Computed values

Within DFT (PBE), orthorhombic intermetallic LiCaCu<sub>4</sub> (Cmmm) (+1.5% biaxial strain in the (100) plane, other dimensions held) is found to have a mean distance to the nearest neighbour of 2.614 Å, a shortest distance from Cu to its first shell of neighbours of 2.517 Å and a longest distance from Cu to its first shell of neighbours of 3.078 Å. Within HSE06@PBE, tetragonal Sr<sub>2</sub>HfSnO<sub>6</sub> (strontium hafnium tin oxide) (P4/mmm) is found to have a computed band gap of 4.47 eV. Within r2SCAN meta-GGA, monoclinic HfWSi<sub>4</sub> (hafnium tungsten silicide) (C2/m) (remark: doubtful: it includes the strain energy of another functional's geometry) is found to have a formation energy of -0.28 eV per atom. hexagonal intermetallic Pt<sub>2</sub>In (P6<sub>3</sub>/mmc) (at 20 GPa) was studied in MACE-MPA-0 (machine-learned potential), where its volume equals 15.8 Å³ per atom. Within PET-OMAD-S (machine-learned potential), hexagonal intermetallic Y<sub>5</sub>Bi<sub>3</sub> (P6<sub>3</sub>/mcm) is found to have a volume of 28.1 Å³ per atom. Experiment gives Y5Bi3 (Pnma) a volume of 28.87 Å³/atom (diffraction). monoclinic MgZn<sub>3</sub>Se<sub>4</sub> (magnesium zinc selenide) (Cm) was studied in DFT (PBEsol), where its hole mass (harmonic mean over directions) equals 0.317 m_e, its shear modulus (Hill average) equals 22.90 GPa, its Young's modulus (Hill average) equals 60.88 GPa, its Poisson's ratio (Hill average) equals 0.329 and its longitudinal speed of sound in a polycrystal equals 4.346 km/s. 1T-PtSe2 (P-3m1) was studied in r²SCAN+rVV10 (remark: without LO-TO splitting), where its highest zone-center phonon equals 227 cm⁻¹. half-Heusler LuPtBi (F-43m) was studied in r2SCAN meta-GGA, where its density of states within about 0.2 eV of the Fermi level equals 0.051 states/eV per atom, its shear modulus (Hill average) equals 45.84 GPa, its Young's modulus (Hill average) equals 119.7 GPa, its elastic constant C11 equals 160.9 GPa, its elastic constant C12 equals 73.73 GPa and its elastic constant C44 equals 47.42 GPa. Within DFT (PBE), hexagonal Na<sub>2</sub>LiBiO<sub>4</sub> (sodium lithium bismuth oxide) (P-6m2) is found to have a density of 4.727 g/cm³, a mean distance to the nearest neighbour of 2.175 Å, a lattice constant a of 3.823 Å, a lattice constant c of 9.043 Å and a mean distance from the Bi site to its 5 nearest neighbours of 2.135 Å. Within optB86b-vdW, cubic intermetallic PaIr<sub>3</sub> (Pm-3m) is found to have a density of states within about 0.2 eV of the Fermi level of 0.489 states/eV per atom and a mean Fermi velocity of 6.132 10⁵ m/s. Within DFT (PBEsol), orthorhombic Mn<sub>2</sub>Co<sub>2</sub>N (manganese cobalt nitride) (Cmmm) (+0.5% uniaxial strain along [100]) is found to have a density of states within about 0.2 eV of the Fermi level of 0.751 states/eV per atom, a spin polarisation near the Fermi level of 21.59 %, a largest spin moment on one atom of 2.529 μB, an energy relative to the unstrained cell of 0.144 meV/atom and a uniaxial stress, positive in tension of 0.692 GPa. NiAs-type MnSb (P63/mmc) was studied in r2SCAN meta-GGA, where its density of states within about 0.2 eV of the Fermi level equals 0.407 states/eV per atom, its spin polarisation near the Fermi level equals 5.89 % and its largest spin moment on one atom equals 3.660 μB. Experiment gives it an ordered moment of 3.3 μB (NiAs type, powder, for Mn, 293 K, magnetic form factor extrapolated to zero scattering vector, neutron diffraction). Within r2SCAN meta-GGA, Na2MgSiO4 (C2221) is found to have a volume of 12.7 Å³ per atom. In experiments on Na2MgSiO4 (Pc), the volume is 12.65 Å³/atom (diffraction). monoclinic VPt<sub>3</sub>Te<sub>8</sub> (vanadium platinum telluride) (P2/m) was studied in PBE+D3(BJ), where its density equals 9.361 g/cm³, its mean distance to the nearest neighbour equals 2.698 Å, its lattice constant a equals 5.286 Å, its lattice constant b equals 3.981 Å, its lattice constant c equals 13.97 Å and its β of the conventional cell equals 90.27 °. trigonal B<sub>3</sub>PSb<sub>2</sub> (P3m1) (-1% biaxial strain in the (0001) plane) was studied in DFT (PBEsol), where its volume equals 15.5 Å³ per atom. Within DFT-LDA, WGeO4 (P4/mmm) is found to have a volume of 9.5 Å³ per atom.